compound	symmetry	case	functional	remark	result	measured
BaSrAs	I4/mmm	-	SevenNet-l3i5 (machine-learned potential)	-	Voigt–Reuss–Hill shear modulus 11.42 GPa; VRH Young's modulus 29.37 GPa; second-order elastic constant C11 36.57 GPa; second-order elastic constant C12 6.32 GPa; second-order elastic constant C13 16.42 GPa; second-order elastic constant C33 71.58 GPa	-
delta-WN	P-6m2	-1.5% uniaxial strain along [11-20]	MACE-MPA-0 (machine-learned potential)	-	total energy per atom referenced to zero strain 4.021 meV atom⁻¹; uniaxial normal stress (compression negative) -8.935 GPa	-
NaCrO₂ (sodium chromium oxide)	C2/m	+1.5% [001] uniaxial strain	GGA-PBEsol	-	first-shell Cr bond distance (max.) 2.006 Å; mean ε_trans -0.348 %	-
intermetallic AgCuAuSn	F4̄3m	-	GGA-PBEsol	-	cell volume per atom 17.1 Å³ per atom	-
Sc2MnFeSi2	P-4m2	-	SevenNet-l3i5 (machine-learned potential)	-	formation energy per atom -0.63 eV per atom	-
LaCoO₃ (lanthanum cobalt oxide)	Imma	magnetic ordering: ferromagnetic	rSCAN	doubtful: it includes the strain energy of another functional's geometry	formation energy per atom -2.56 eV per atom	LaCoO3 (R-3c): formation enthalpy = -1232 kJ/mol (powder, 298.15 K, acid solution calorimetry)
Sb2O2BrI	P4mm	-	MACE-MPA-0+D3(BJ) (machine-learned potential)	-	formation energy per atom -1.24 eV per atom	-
TaVN₂ (tantalum vanadium nitride)	P3m1	-	GGA-PBE	-	basal-plane resistivity scaling figure of merit (ρ0λ) 29.66 10⁻¹⁶ Ω m²; (ρλ)_c 18.62 10⁻¹⁶ Ω m²	-
NbGaTe₂Se₂	-	two-dimensional (2D) nanosheet	PBEsol+SOC	doubtful	work function φ 5.05 eV	-
TiBiFe₂O₆ (titanium bismuth iron oxide)	R3	(0001)-plane biaxial strain: +2%	GGA-PBEsol	-	cell parameter a 5.375 Å; cell parameter along the c axis 13.71 Å; ρ 6.747 g cm⁻³; average nearest-neighbor distance ⟨dNN⟩ 2.000 Å; shortest Bi–neighbor distance in the first coordination shell 2.294 Å; first-shell Bi bond distance (max.) 2.456 Å	-
NiAg2Al5	Pmm2	-	GGA-PBEsol	-	cell volume per atom 15.2 Å³ per atom	-
Sn₂PbSi (tin lead silicide)	P4̄m2	fixed Sn₂GeSi cell	LAK	-	computed bandgap energy 0.00 eV	-
ZrS₂ (zirconium(IV) sulfide)	-	two-dimensional (2D) nanosheet, uniaxially strained by -0.75% along a shortest lattice vector	SCAN	-	ionisation energy 6.78 eV	-
cubic perovskite yttrium monoaluminate	-	-	GW (G0W0 from PBE)	-	computed minimum direct energy gap 5.240 eV	-
ordered Cd₀.₂₅Mg₀.₇₅S	Amm2	-	GGA-PBEsol	-	cell volume per atom 24.1 Å³ per atom	-
intermetallic WPb₂	P6₂22	(0001)-plane biaxial strain: -1%	GGA-PBE	-	DOS within ~0.2 eV of EF 0.519 states/eV per atom	-